Computed values

DFT-LDA predicts that K2NiF4-type Ca2GeO4 (-1.5% equibiaxial strain in (001)) has an average volume per atom of 11 Å³ per atom. When unstrained Ca2GeO4 (Pnma) is measured, the volume is 14.46 Å³/atom (295 K, diffraction). r2SCAN meta-GGA predicts that BaScCuSe3 (Cmcm) has an average volume per atom of 24 Å³ per atom. DFT (PBEsol) predicts that AgAlSe2 (R3m) has an average volume per atom of 25 Å³ per atom. Experiment gives AgAlSe2 (I-42d) a volume of 23.83 Å³/atom (diffraction). WC predicts that Pb5HgS3Te3 (P3m1) has an average volume per atom of 28 Å³ per atom. WC predicts that Al4B2N2As3P (P1) (at 15 GPa) has an average volume per atom of 13 Å³ per atom. DFT (PBEsol) gives Pt3Se4 (R-3m) (under an applied pressure of 1 GPa) an average volume per atom of 19 Å³ per atom. rev-vdW-DF2 predicts that BiSbP2Te6 (Cm) has an average volume per atom of 30 Å³ per atom. DFT (PBEsol) gives SrIrRhO6 (P-31m) (remark: doubtful) an average volume per atom of 14 Å³ per atom. EAM (force field) gives Zr5Al3 (I4/mcm) an average volume per atom of 22 Å³ per atom. DFT-LDA gives YHfIr2 (P4/mmm) an average volume per atom of 18 Å³ per atom. BEEF-vdW predicts that CoCu6Al7 (P2/m) has an average volume per atom of 13 Å³ per atom. GFN1-xTB (tight binding) predicts that W2Mo2SSe7 (P3m1) (remark: doubtful: it relaxed to a cell whose proportions differ from the given one's by over 8%) has an average volume per atom of 19 Å³ per atom.